DFT results

Experiment gives CsNO3 (P31) a volume of 18.00 Å³/atom (diffraction). HSE06 gives cesium nitrate (CsNO3) [R32] a volume per atom of 23.7 Å³ per atom.

PBEsol+DMFT gives Au2PdSn [R3m] a largest paramagnetic-state d-shell local moment at long times of 0.014 μ_B, a maximum equal-time d-shell moment of 0.650 μ_B and a quasiparticle mass renormalisation of 1.010.

PET-MAD-S 1.6 (machine-learned potential) gives dicalcium cuprate (Ca2CuO3) [Immm] (ε = +1.5% along [001], all other strain components zero) a frequency of the lowest Γ-point optical mode (negative values denote imaginary frequencies) of 162.0 cm^-1.

LDA+U+SOC gives GdPt5Al2 [I4/mmm] a magnetic moment per atom of 0.88 μB/atom.

BLYP gives LiCu2VSe4 [P-42m] an electron band mass of 3.02 m_0.

PET-MAD-S 1.6 (machine-learned potential) gives FrNa3I4 [Cmmm] a volume per atom of 40.6 Å³ per atom.

PET-OMat-S (machine-learned potential) predicts that Pb4HgS3Se2 [I4mm] has a bulk elastic modulus of 36 GPa.

PBEsol gives Ti5In [P4/mmm] an in-plane ρ_0 × λ (⊥ c) of 8.979 10⁻¹⁶ Ω m², a ρ_0 × λ (∥ c) of 74.02 10⁻¹⁶ Ω m² and a ν (Hill average) of 0.342.